SnGe in P6₃mc, -1% [0001] uniaxial strain by hybrid DFT (HSE06) => calculated electronic band gap 0.00 eV
ZnSr₂O₂I₂ in C2/m by HLE16 => calculated electronic band gap 4.64 eV
NiV₂Si₂ in Immm by DFT-PBEsol => calculated electronic band gap 0.00 eV
Si₃C₂ in Cm, (001) biaxial strain, ε∥ = +1.6%, ε⊥ = 0 by hybrid DFT (HSE06) => calculated electronic band gap 0.00 eV
GaIn₂N₃ in P-3m1, +0.75% [0001] uniaxial strain by hybrid DFT (HSE06) => calculated electronic band gap 1.45 eV
Sr2IrNiO6 in Fm-3m by DFT (LDA) => calculated electronic band gap 0.00 eV
LaBS₃ in C2/m by hybrid DFT (HSE06) => calculated electronic band gap 2.87 eV [measured: LaBS3 (Pna21): band gap 3.18 eV]
SrAl2O4 in Pnma, at 2.5 GPa by vdW-DF3-opt1 => calculated electronic band gap 4.59 eV [measured: SrAl2O4 (P21) at ambient pressure: band gap 6.5 eV]
B₃NP₂ in Imm2, +3% [010] uniaxial strain, lateral dimensions fixed by hybrid DFT (HSE06) => calculated electronic band gap 1.47 eV
PdRb₂O₂ in Immm by TM => calculated electronic band gap 1.34 eV
Ru₂ScSrGe₂ in P4mm by hybrid DFT (HSE06) => calculated electronic band gap 0.00 eV
As₄Te₄SeS in P2/m by HSE06+D3(BJ) => calculated electronic band gap 0.74 eV
AlBN₂ in R3m, +1.5% [0001] uniaxial strain by DFT (r2SCAN) => calculated electronic band gap 3.41 eV
ScIn2AlN4 in Amm2, at 4 GPa by hybrid DFT (HSE06) => calculated electronic band gap 2.44 eV
ZnSrO₂ in Pnma by DD-r2SCANH => calculated electronic band gap 5.02 eV [measured: ZnSrO2 (Pnma): band gap 3.95 eV (nanostructure, optical absorption edge)]
In4AlSb5 in I-4m2 by TASK => calculated electronic band gap 0.73 eV
Ga₂In₂AsP₂Sb in P2, (100) in-plane biaxial strain of +2% by DFT-PBEsol => calculated electronic band gap 0.00 eV
Y₂C₃N₆ in C2/m by HISS => calculated electronic band gap 4.15 eV
Sn₃Ge₃S₃Te₂Se in Cm by hybrid DFT (HSE06) => calculated electronic band gap 0.68 eV
NaRbS in P-6m2 by DFT (r2SCAN) => calculated electronic band gap 2.35 eV
HfO₂ in Pmn2₁ by hybrid DFT (HSE06) => calculated electronic band gap 5.47 eV [measured: HfO2 (monoclinic, P21/c): band gap 5.7 eV]
Rh2PdAuNi4Ge4 in I4mm, +0.8% biaxial strain in the (001) plane by rev-vdW-DF2 => calculated electronic band gap 0.00 eV
Bi₂Ga₂CaO₇ in R32 by SOGGA => calculated electronic band gap 3.10 eV
chalcopyrite ZnGeAs₂, (110) in-plane biaxial strain of +3.6% by DFT-PBEsol => calculated electronic band gap 0.00 eV [measured: unstrained ZnGeAs2 (I-42d): band gap 1.15 eV]
Na₂RbKS₂ in P4mm by hybrid DFT (HSE06) => calculated electronic band gap 3.39 eV
IrRh3P4S4 in R3 by hybrid DFT (HSE06) => calculated electronic band gap 2.39 eV
PbO in Pmn2₁, with the lattice vectors of SnO by DD-r2SCANH => calculated electronic band gap 2.82 eV [measured: PbO (P4/nmm): band gap 1.94 eV (an indirect gap, at 300 K, by optical absorption, on a single crystal)]
Al₅CoLa in P4/mmm, under 3 GPa pressure by M11-L => calculated electronic band gap 0.00 eV
HgLuYO₂ in I4mm by optPBE-vdW => calculated electronic band gap 0.00 eV
B₂NP in Pmc2₁, (001) biaxial strain, ε∥ = +3.6%, ε⊥ = 0 by WC => calculated electronic band gap 0.86 eV
Zr3O4 in I4/mmm by HISS => calculated electronic band gap 0.00 eV
Li7TaO6 in R3, -1.2% uniaxial strain along [0001] by hybrid DFT (HSE06) => calculated electronic band gap 6.09 eV